Calculated properties

Calculations on Nb₃Au in Pm3̄n, No. 223 with DFT-PBEsol yield an average volume per atom of 17 Å3/atom. When it is measured, the volume is 17.73 Å³/atom (diffraction).

Calculations on L21-TiNi₂Al with RPBE yield an average volume per atom of 13 Å3/atom.

With DFT-PBEsol, we obtain for Ti4CN3 in Pmmm an average volume per atom of 9 Å3/atom.

With DFT-r2SCAN, we obtain for w-BN (-1.5% uniaxial strain along [0001]) an average volume per atom of 6 Å3/atom. When unstrained BN (F-43m) is measured, the volume is 5.91 Å³/atom (diffraction).

With PET-MAD-S 1.6+D3(BJ) (machine-learned potential), we obtain for In₅GaN₆ in P4̄m2, No. 115 an average volume per atom of 15 Å3/atom.

Calculations on Mg₃Sb₂P₄ in P4̄3m, No. 215 with DFT-PBEsol yield an average volume per atom of 25 Å3/atom.

With PET-OMAD-S (machine-learned potential), we obtain for Hf₃B₂ in P6₃/mmc, No. 194 an average volume per atom of 17 Å3/atom.

With PBE+D3(BJ), we obtain for wurtzite BeTe in P63mc an average volume per atom of 22 Å3/atom.

Calculations on Li₆NBr₃ in Fm3̄m, No. 225 (at 16 GPa) with rSCAN yield an average volume per atom of 13 Å3/atom. As measured, Li6NBr3 (Fm-3m) at ambient pressure has a volume of 17.59 Å³/atom (diffraction).

With MACE-MPA-0 (machine-learned potential), we obtain for Ta₇WC₆Si₂ in Cm, No. 8 an average volume per atom of 13 Å3/atom.

Calculations on CrO in P4₂/mmc, No. 131 with CHGNet 0.3.0 (machine-learned potential) yield an average volume per atom of 13 Å3/atom.

Calculations on ZrTi₃Si₃Ge in Pm, No. 6 (+0.75% biaxial strain in the (010) plane) with DFT-PBEsol yield an average volume per atom of 16 Å3/atom.

With PBE+D3(BJ), we obtain for ReMoS₂Se₂ in P3m1, No. 156 an average volume per atom of 18 Å3/atom.

With PET-OMAD-S (machine-learned potential), we obtain for GeSi₇ in P4̄3m, No. 215 an average volume per atom of 20 Å3/atom.

Calculations on Ba₂ScTaO₆ in Amm2, No. 38 (+0.5% uniaxial strain along [010]) with PET-MAD-S 1.6 (machine-learned potential) yield an average volume per atom of 14 Å3/atom.

With DFT-r2SCAN, we obtain for rhombohedral Sb in R-3m (-2.25% uniaxial strain along [1-100]) an average volume per atom of 31 Å3/atom. When unstrained Sb (R-3m) is measured, the volume is 29.99 Å³/atom (78 K, diffraction).

With DFT-r2SCAN, we obtain for Ba₃SrTa₂O₉ in P6₃/mmc, No. 194 (-2.4% biaxial strain in the (10-10) plane) an average volume per atom of 16 Å3/atom. In experiments on unstrained Ba3SrTa2O9 (P63/mmc), the volume is 16.34 Å³/atom (diffraction).

Calculations on Mn in Fm3̄m, No. 225 (at 2 GPa) with MEAM (force field) yield an average volume per atom of 12 Å3/atom. In experiments on Mn (I-43m) at ambient pressure, the volume is 12.21 Å³/atom (298 K, diffraction).

Calculations on Ta₃WSe₈ in Cmmm, No. 65 with DFT-r2SCAN yield an average volume per atom of 23 Å3/atom.

With PET-MAD-S 1.6 (machine-learned potential), we obtain for orthorhombic NiGe in Pnma, No. 62 (+0.8% uniaxial strain along [100]) an average volume per atom of 13 Å3/atom. In the lab, unstrained NiGe (Pnma) shows a volume of 13.40 Å³/atom (diffraction).

Calculations on FeN in Fm-3m with DFT-PBE (remark: not the ground state; doubtful) yield an average volume per atom of 8 Å3/atom. Measurements on FeN (F-43m) find a volume of 9.99 Å³/atom (diffraction).

Calculations on Ba₃ZrTi₂O₉ in P3̄m1, No. 164 with SevenNet-0+D3(BJ) (machine-learned potential) yield an average volume per atom of 14 Å3/atom.

With PET-OMAD-S+D3(BJ) (machine-learned potential), we obtain for CaSn₂ZnO₄ in I4mm, No. 107 an average volume per atom of 17 Å3/atom.

With SevenNet-0 (machine-learned potential), we obtain for cubic perovskite PbZrO₃ (started as Pmmm) an average volume per atom of 15 Å3/atom. In the lab, PbZrO3 (Pbam) shows a volume of 14.25 Å³/atom (300 K, diffraction).

Calculations on ReMoO6 in P4/mmm with DFT (LDA) yield an average volume per atom of 13 Å3/atom.

Calculations on Ta₃Ni₂Al₄ in C222, No. 21 with DFT (LDA) yield an average volume per atom of 15 Å3/atom.

Calculations on MgZnSi₂O₆ in R3, No. 146 (-3.6% uniaxial strain along [11-20]) with DFT-r2SCAN yield an average volume per atom of 9 Å3/atom.

Calculations on InS in P6₃/mmc, No. 194 (started as wurtzite) with PBE+D3(BJ) yield an average volume per atom of 27 Å3/atom. As measured, InS (Pnnm) has a volume of 23.29 Å³/atom (diffraction).

With DFT (LDA), we obtain for Na₂O in Pn3̄m, No. 224 an average volume per atom of 20 Å3/atom. As measured, Na2O (Fm-3m) has a volume of 14.25 Å³/atom (diffraction).

With PBE+D3(BJ), we obtain for ZrVS₄ in P6̄m2, No. 187 (-1% biaxial strain in the (0001) plane) an average volume per atom of 19 Å3/atom.

With SevenNet-0 (machine-learned potential), we obtain for Ta₆GeSi in Pm3̄, No. 200 (-0.5% biaxial strain in the (110) plane) an average volume per atom of 17 Å3/atom.

Calculations on In2GaAlSe6 in R3 with DFT-PBEsol yield an average volume per atom of 23 Å3/atom.